Simulation summary

We ran DFT (r2SCAN) on C1 Hf2 O1 in No. 164 and found that its density of electronic states g(E) within roughly 0.2 eV on either side of the Fermi level is 0.229 states/eV per atom, its Fermi velocity averaged over the Fermi surface is 3.694 10⁵ m/s, its isotropic shear modulus μ (Hill approximation) is 127.3 GPa, its Young's modulus (Voigt–Reuss–Hill average) is 320.1 GPa, its elastic stiffness c11 is 454.2 GPa and its elastic stiffness c12 is 114.2 GPa.
We ran DFT (r2SCAN) on zirconium vanadium nitride (ZrVN) in No. 129 and found that its density of electronic states g(E) within roughly 0.2 eV on either side of the Fermi level is 0.384 states/eV per atom, its isotropic shear modulus μ (Hill approximation) is 146.4 GPa, its Young's modulus (Voigt–Reuss–Hill average) is 363.0 GPa, its elastic stiffness c11 is 405.4 GPa, its elastic stiffness c12 is 159.0 GPa and its elastic stiffness c13 is 129.5 GPa.
We ran DFT-PBEsol on yttrium lithium germanide (YLiGe) in No. 186 and found that its density of electronic states g(E) within roughly 0.2 eV on either side of the Fermi level is 0.183 states/eV per atom, its isotropic shear modulus μ (Hill approximation) is 57.36 GPa, its Young's modulus (Voigt–Reuss–Hill average) is 133.8 GPa, its elastic stiffness c11 is 145.6 GPa, its elastic stiffness c12 is 27.42 GPa and its elastic stiffness c13 is 36.06 GPa.
We ran DFT (LDA) on As1 C1 Hf1 Ti1 in No. 156 and found that its density of electronic states g(E) within roughly 0.2 eV on either side of the Fermi level is 0.746 states/eV per atom and its Fermi velocity averaged over the Fermi surface is 2.617 10⁵ m/s.
We ran rev-vdW-DF2 on D022-TiGa3 (+1% (001) biaxial strain, out-of-plane dimension fixed) and found that its density of electronic states g(E) within roughly 0.2 eV on either side of the Fermi level is 0.390 states/eV per atom, its Fermi velocity averaged over the Fermi surface is 5.220 10⁵ m/s, its energy difference ΔE with respect to the unstrained lattice is 2.313 meV per atom and its average in-plane stress (tensile positive) is 2.612 GPa.
We ran revPBE on intermetallic MoCoAgCu in No. 119 (using the MoCoNiCu cell parameters) and found that its density of electronic states g(E) within roughly 0.2 eV on either side of the Fermi level is 0.839 states/eV per atom, its Fermi velocity averaged over the Fermi surface is 2.406 10⁵ m/s and its maximum site-projected spin moment is 0.001 Bohr magnetons.
We ran DFT-PBEsol on Hf3 N4 Si1 in No. 221 and found that its density of electronic states g(E) within roughly 0.2 eV on either side of the Fermi level is 0.284 states/eV per atom, its isotropic shear modulus μ (Hill approximation) is 119.8 GPa, its Young's modulus (Voigt–Reuss–Hill average) is 308.7 GPa, its elastic stiffness c11 is 507.1 GPa, its elastic stiffness c12 is 110.8 GPa and its elastic stiffness c44 is 84.52 GPa.
When hcp zirconium is calculated with DFT-PBEsol, the density of electronic states g(E) within roughly 0.2 eV on either side of the Fermi level is 1.022 states/eV per atom, the Fermi velocity averaged over the Fermi surface is 3.343 10⁵ m/s, the isotropically averaged Drude plasma energy is 4.171 eV, the ωp (basal plane) is 3.991 eV, the Drude ħω_p (c-axis component) is 4.508 eV and the (ρλ)_avg over directions is 12.40 10⁻¹⁶ Ω m².
When purple plague (AuAl2) (biaxially strained by +1.6% in the (110) plane) is calculated with WC, the density of electronic states g(E) within roughly 0.2 eV on either side of the Fermi level is 0.307 states/eV per atom and the Fermi velocity averaged over the Fermi surface is 10.61 10⁵ m/s.
We ran DFT (r2SCAN) on molybdenum (Mo) (+0.75% shear deformation between [110] and [001]) and found that its density of electronic states g(E) within roughly 0.2 eV on either side of the Fermi level is 0.568 states/eV per atom, its Fermi velocity averaged over the Fermi surface is 8.327 10⁵ m/s, its isotropically averaged Drude plasma energy is 8.705 eV, its (ρλ)_avg over directions is 6.184 10⁻¹⁶ Ω m², its energy difference ΔE with respect to the unstrained lattice is 0.291 meV per atom and its shear stress is 0.837 GPa. In the lab, Mo (Im-3m) shows a product of resistivity and mean free path of 7.7 10⁻¹⁶ Ω m² (film, 295 K, by Fuchs' model, Fuchs-Sondheimer fit of resistivity against thickness). In the lab, unstrained Mo (Im-3m) shows a plasma energy of 5.78 eV (from infrared Drude fit, optical).
We ran DFT-PBE on sudburyite (palladium antimonide) in No. 194 (remark: doubtful) and found that its density of electronic states g(E) within roughly 0.2 eV on either side of the Fermi level is 0.477 states/eV per atom and its Fermi velocity averaged over the Fermi surface is 7.558 10⁵ m/s.
We ran DFT (r2SCAN) on molybdenum tantalum niobium carbide (MoTaNbC3) in No. 107 and found that its density of electronic states g(E) within roughly 0.2 eV on either side of the Fermi level is 0.364 states/eV per atom.
When intermetallic PtCuAl in No. 44 is calculated with DFT (r2SCAN), the density of electronic states g(E) within roughly 0.2 eV on either side of the Fermi level is 0.272 states/eV per atom and the Fermi velocity averaged over the Fermi surface is 9.798 10⁵ m/s.
We ran DFT-PBEsol on hR3-calcium disilicide and found that its density of electronic states g(E) within roughly 0.2 eV on either side of the Fermi level is 0.251 states/eV per atom, its Fermi velocity averaged over the Fermi surface is 4.099 10⁵ m/s, its isotropically averaged Drude plasma energy is 2.446 eV, its ωp (basal plane) is 2.170 eV, its Drude ħω_p (c-axis component) is 2.920 eV and its (ρλ)_avg over directions is 37.28 10⁻¹⁶ Ω m².
We ran DFT-PBE on hafnium vanadium nitride (HfV3N4) in No. 123 (using the HfTi3N4 cell parameters) (remark: doubtful) and found that its density of electronic states g(E) within roughly 0.2 eV on either side of the Fermi level is 0.877 states/eV per atom, its spin polarization around the Fermi energy is 22.31 % and its maximum site-projected spin moment is 1.039 Bohr magnetons.
We ran DFT (LDA) on yttrium aluminum silicide (YAl2Si2) in No. 164 and found that its density of electronic states g(E) within roughly 0.2 eV on either side of the Fermi level is 0.328 states/eV per atom.
When intermetallic AgTi3 in No. 139 is calculated with AM05, the density of electronic states g(E) within roughly 0.2 eV on either side of the Fermi level is 1.467 states/eV per atom and the Fermi velocity averaged over the Fermi surface is 1.999 10⁵ m/s.
We ran DFT-PBE on C1 N2 Ti2 V1 in No. 156 and found that its density of electronic states g(E) within roughly 0.2 eV on either side of the Fermi level is 0.444 states/eV per atom.
When titanium vanadium carbide (Ti2VC3) in No. 139 is calculated with DFT-PBE, the density of electronic states g(E) within roughly 0.2 eV on either side of the Fermi level is 0.350 states/eV per atom.
We ran PW91 on CuIn2 in I4/mcm (on the lattice of AgIn2) and found that its density of electronic states g(E) within roughly 0.2 eV on either side of the Fermi level is 0.404 states/eV per atom.
When tantalum titanium carbide (TaTi2C3) in No. 164 is calculated with DFT (r2SCAN), the density of electronic states g(E) within roughly 0.2 eV on either side of the Fermi level is 0.241 states/eV per atom, the isotropically averaged Drude plasma energy is 5.403 eV, the ωp (basal plane) is 5.323 eV, the Drude ħω_p (c-axis component) is 5.560 eV, the (ρλ)_avg over directions is 12.01 10⁻¹⁶ Ω m² and the ρ0λ within the basal plane is 12.39 10⁻¹⁶ Ω m².
We ran DFT (r2SCAN) on yttrium cadmium germanide (YCdGe) in No. 194 and found that its density of electronic states g(E) within roughly 0.2 eV on either side of the Fermi level is 0.460 states/eV per atom.
We ran WC on palladium ruthenium germanide (PdRuGe) in No. 216 and found that its density of electronic states g(E) within roughly 0.2 eV on either side of the Fermi level is 0.776 states/eV per atom and its Fermi velocity averaged over the Fermi surface is 4.709 10⁵ m/s.
We ran WC on intermetallic W3Ag in No. 221 and found that its density of electronic states g(E) within roughly 0.2 eV on either side of the Fermi level is 0.558 states/eV per atom and its Fermi velocity averaged over the Fermi surface is 6.264 10⁵ m/s.
We ran DFT (r2SCAN) on silver (Ag) (at 20 GPa) and found that its density of electronic states g(E) within roughly 0.2 eV on either side of the Fermi level is 0.234 states/eV per atom, its Fermi velocity averaged over the Fermi surface is 15.47 10⁵ m/s, its isotropically averaged Drude plasma energy is 9.893 eV and its (ρλ)_avg over directions is 7.860 10⁻¹⁶ Ω m². Experimentally, Ag (Fm-3m) at ambient pressure has a plasma energy of 9.2 eV (Drude plasma energy).
We ran DFT-PBEsol on intermetallic TiCoCu2 in No. 99 (remark: doubtful) and found that its density of electronic states g(E) within roughly 0.2 eV on either side of the Fermi level is 0.554 states/eV per atom and its ρ0 × λ (∥ c) is 44.19 10⁻¹⁶ Ω m².
When diamond cubic tin (+1% (001) biaxial strain, out-of-plane dimension fixed) is calculated with DFT-PBEsol, the density of electronic states g(E) within roughly 0.2 eV on either side of the Fermi level is 0.078 states/eV per atom.
We ran DFT (r2SCAN) on NaTl-type LiZn in No. 227 and found that its density of electronic states g(E) within roughly 0.2 eV on either side of the Fermi level is 0.288 states/eV per atom, its Fermi velocity averaged over the Fermi surface is 10.75 10⁵ m/s, its isotropically averaged Drude plasma energy is 8.158 eV and its (ρλ)_avg over directions is 8.374 10⁻¹⁶ Ω m².
We ran DFT-PBE on Na in Im-3m (+6.75% shear strain between [110] and [001]) and found that its density of electronic states g(E) within roughly 0.2 eV on either side of the Fermi level is 0.458 states/eV per atom, its Fermi velocity averaged over the Fermi surface is 10.71 10⁵ m/s, its isotropically averaged Drude plasma energy is 6.051 eV, its (ρλ)_avg over directions is 13.92 10⁻¹⁶ Ω m², its energy difference ΔE with respect to the unstrained lattice is 2.377 meV per atom and its shear stress is 0.382 GPa. Measurements on unstrained Na (Im-3m) find a plasma energy of 5.7 eV (by fitting optical data).
When intermetallic WV2 in No. 227 is calculated with DFT-PBEsol, the density of electronic states g(E) within roughly 0.2 eV on either side of the Fermi level is 0.538 states/eV per atom, the isotropic shear modulus μ (Hill approximation) is 100.4 GPa, the Young's modulus (Voigt–Reuss–Hill average) is 265.7 GPa, the elastic stiffness c11 is 393.4 GPa, the elastic stiffness c12 is 179.4 GPa and the elastic stiffness c44 is 96.22 GPa.
We ran DFT (r2SCAN) on C1 Mo1 Si1 W1 in No. 156 and found that its density of electronic states g(E) within roughly 0.2 eV on either side of the Fermi level is 0.315 states/eV per atom, its Fermi velocity averaged over the Fermi surface is 4.576 10⁵ m/s, its isotropically averaged Drude plasma energy is 3.931 eV, its ωp (basal plane) is 3.388 eV, its Drude ħω_p (c-axis component) is 4.839 eV and its (ρλ)_avg over directions is 16.20 10⁻¹⁶ Ω m².
When alpha′-Ag3In in Pm-3m is calculated with vdW-DF-C09, the density of electronic states g(E) within roughly 0.2 eV on either side of the Fermi level is 0.290 states/eV per atom and the Fermi velocity averaged over the Fermi surface is 12.54 10⁵ m/s.